1. Mg2ZnSe2Te in I-4m2, +1.12% shear strain between [100] and [001]: HSE06 calculated lowest direct bandgap 2.594 eV, strain energy 0.238 meV/atom, shear stress 0.253 GPa
2. BaCuPS4 in I-4, +3% biaxial strain in the (001) plane: HSE06 calculated lowest direct bandgap 3.438 eV, strain energy 5.382 meV/atom, half-trace of the in-plane stress tensor (compression negative) 1.181 GPa
3. ordered Sc$_{0.6}$Ga$_{0.4}$N in I$\bar{4}$m2, (001) in-plane biaxial strain of -2.4%: HSE06 calculated lowest direct bandgap 2.989 eV
4. Kr in R$\bar{3}$m: DD-r2SCANH calculated lowest direct bandgap 12.18 eV; vs experimental value: Kr (Fm-3m): band gap = 11.6 eV (exciton series limit in absorption and reflection)